Simulation summary

| crystal | symmetry | functional | cell volume per atom [Å³/atom] | experiment |
|---|---|---|---|---|
| 1T-tantalum(IV) telluride | P-3m1, No. 164 | rVV10 | 28.2 | TaTe2 (C2/m): volume = 26.32 Å³/atom (diffraction) |